Calculated properties

crystal & space group & theory & cell volume per atom [Å³/atom] & experiment \\
\hline
zinc tin bismuth arsenide (Zn2Sn2Bi3As) & No. 5 & SG4 & 31 & - \\
tantalum selenide (Ta2Se) & No. 129 & vdW-DF & 21 & volume = 18.67 Å³/atom (diffraction) \\